DFT results

CsFrH2Pt in Cmcm, orthorhombic was studied in PET-MAD-S 1.6 (machine-learned potential) (remark: doubtful: it relaxed to a cell whose proportions differ from the given one's by over 8%), where its bulk modulus equals 8 GPa.
Cl4MoOTl in C2, monoclinic was studied in rVV10, where its mean electron mass equals 1.28 electron masses.
Within PBEsol, Cl6IrLiTl2 in I4/m, tetragonal is found to have an elastic constant C13 of 24.96 GPa, an elastic constant C33 of 31.24 GPa, an elastic constant C44 of 5.55 GPa, a Poisson's ratio (Hill average) of 0.380, a longitudinal speed of sound in a polycrystal of 2.603 km/s and a transverse speed of sound in a polycrystal of 1.145 km/s.
Ti2Rh2BiAs in P-4m2 was studied in PBEsol, where its elastic Debye temperature equals 306.5 K.
BaCuZn2 in R-3m, rhombohedral was studied in PET-OMAD-S (machine-learned potential), where its bulk modulus equals 47 GPa.
La4Cr4SeS in C2/m was studied in HSE06 (remark: not the ground state; doubtful), where its energy of formation equals 0.01 eV per atom.
PdPtZnZr in Imm2, orthorhombic was studied in PBEsol (remark: without LO-TO splitting), where its top optical phonon equals 190 cm⁻¹.
Within PBEsol, Zn2SnSiO6 in R3 (remark: without LO-TO splitting) is found to have a top optical phonon of 743 cm⁻¹.
AlCo3Ga2 in P4/mmm, tetragonal was studied in PET-OMat-S (machine-learned potential), where its elastic constant C44 equals 114.3 GPa, its Poisson's ratio (Hill average) equals 0.317, its longitudinal speed of sound in a polycrystal equals 5.779 km/s, its transverse speed of sound in a polycrystal equals 2.991 km/s and its elastic Debye temperature equals 437.4 K.
CSi7 in P-4m2, tetragonal ((110)-plane biaxial strain: -2.4%, cell clamped out of plane) was studied in HSE06, where its energy relative to the unstrained cell equals 17.83 meV/atom and its mean in-plane stress, positive in tension equals -7.171 GPa.
HfZn3 in Pm-3m, cubic was studied in LDA (remark: doubtful: it includes the strain energy of another functional's geometry), where its energy of formation equals -0.19 eV per atom.
Within AM05, AgInSn in R-3m, rhombohedral is found to have a density of states within about 0.2 eV of the Fermi level of 0.417 states/eV per atom.
Bi3S4SbTe2 in Cm, monoclinic was studied in rVV10, where its bulk modulus equals 38 GPa.
MgS4Zn3 in Pmm2, orthorhombic was studied in r2SCAN, where its volume equals 20.3 Å³ per atom.
Within r2SCAN, Ag2Cs2S4Ti in C222, orthorhombic is found to have a mean electronic relative permittivity of 4.511 and a long-wavelength refractive index (mean over directions) of 2.124.
Hf3ZrN in Pm-3m was studied in r2SCAN, where its bulk modulus equals 150 GPa.
Within HSE06, Li3N in Pm-3m, cubic (+3% axial strain in the [001] direction) is found to have a calculated band gap of 1.63 eV. When unstrained Li3N (P6/mmm) is measured, the band gap is 2.2 eV (300 K).
Within HSE06, Au2NbZr5 in P-4m2, tetragonal is found to have a lowest optical phonon at the zone centre (negative if imaginary) of 92.33 cm⁻¹.
Within r2SCAN, InN4Sc3 in P4/mmm, tetragonal (+1.5% axial strain in the [001] direction) is found to have a lattice constant a of 3.202 Å, a lattice constant c of 9.275 Å, a density of 5.338 g/cm³, a mean distance to the nearest neighbour of 2.256 Å, a shortest distance from Sc to its first shell of neighbours of 2.243 Å and a longest distance from Sc to its first shell of neighbours of 2.357 Å.
Within r2SCAN, Ba2CaPbTe4 in P2/m (remark: doubtful) is found to have a mean electron mass of 0.42 electron masses.
Sc3OsRuAu in I4/mmm was studied in PBEsol, where its density of states within about 0.4 eV of the Fermi level equals 0.433 states/eV per atom, its shear modulus (Hill average) equals 67.78 GPa, its Young's modulus (Hill average) equals 176.8 GPa, its highest zone-centre vibration of the computed cell equals 327.1 cm⁻¹, its energy of mixing from Sc3Ru2Au and Sc3Os2Au in the P4/mmm structure equals -1.751 meV/atom and its Poisson's ratio (Hill average) equals 0.304.
Within DD-RSH-CAM, InN4Sc2Y in I4/mmm, tetragonal is found to have a calculated smallest direct gap of 1.873 eV.
Within PBEsol, TaPtSi in Pnma is found to have an elastic Debye temperature of 320.4 K. When it is measured, the Debye temperature is 318 K (polycrystal, calorimetric, low-temperature specific heat).
Cu2IrZn in I4/mmm, tetragonal (in the IrRh2Zn lattice) was studied in PBEsol, where its resistivity times mean free path, ρλ (in the basal plane) equals 11.32 10⁻¹⁶ Ω m² and its resistivity times mean free path, ρλ (along c) equals 10.58 10⁻¹⁶ Ω m².